{"compound": "cubic Cs2NaScH6", "space_group": "Fm-3m", "method": "DFT (r2SCAN)", "average volume per atom [Å³/atom]": 18.3}
{"compound": "tetragonal Cs2MgH4", "space_group": "I4/mmm", "method": "r²SCAN+rVV10", "average volume per atom [Å³/atom]": 18.9, "observed": "Cs2MgH4 (Pnma): volume 23.59 Å³/atom (diffraction)"}
{"compound": "Y2GeTe7", "space_group": "Pm", "method": "r²SCAN+D4", "average volume per atom [Å³/atom]": 30.9}
{"compound": "orthorhombic germanium disulphide (GeS2)", "space_group": "Pnma", "method": "DFT (r2SCAN)", "average volume per atom [Å³/atom]": 24.1, "observed": "GeS2 (I-42d): volume 22.88 Å³/atom (diffraction)"}
{"compound": "Na2Cd3O4", "space_group": "Cm", "method": "hybrid DFT (HSE06)", "average volume per atom [Å³/atom]": 15.9}
{"compound": "Tm2ZnGa3", "space_group": "P3m1", "method": "DFT (r2SCAN)", "average volume per atom [Å³/atom]": 19.1}
{"compound": "orthorhombic Ba2HgCd2Bi3", "space_group": "Cmcm", "method": "r²SCAN+rVV10", "average volume per atom [Å³/atom]": 32.8}
{"compound": "hexagonal CsBrCl4", "space_group": "P63/mmc", "method": "DFT (r2SCAN)", "average volume per atom [Å³/atom]": 35.0}
{"compound": "Na4TiO4", "space_group": "Cmcm", "method": "r²SCAN+rVV10", "average volume per atom [Å³/atom]": 13.8}
{"compound": "HfAu3", "space_group": "Pmmn", "method": "DFT (r2SCAN)", "average volume per atom [Å³/atom]": 17.9}
{"compound": "Tl2I3Br", "space_group": "C2/m", "method": "r²SCAN+rVV10", "average volume per atom [Å³/atom]": 37.2}
{"compound": "tetragonal NaLi2AsS4", "space_group": "I-42m", "method": "DFT (r2SCAN)", "average volume per atom [Å³/atom]": 21.0}
{"compound": "tetragonal HfTiRu2", "space_group": "P4/mmm", "method": "DFT (r2SCAN)", "average volume per atom [Å³/atom]": 15.7}
{"compound": "tetragonal Li2RhH3", "space_group": "I4/mmm", "method": "r²SCAN+rVV10", "average volume per atom [Å³/atom]": 7.7}
{"compound": "Sr2ZnN2", "space_group": "I4/mmm", "method": "r²SCAN+rVV10", "average volume per atom [Å³/atom]": 18.7, "observed": "volume 19.24 Å³/atom (diffraction)"}
{"compound": "tetragonal Ba2NbO2F3", "space_group": "I-4m2", "method": "r²SCAN+rVV10", "average volume per atom [Å³/atom]": 15.8}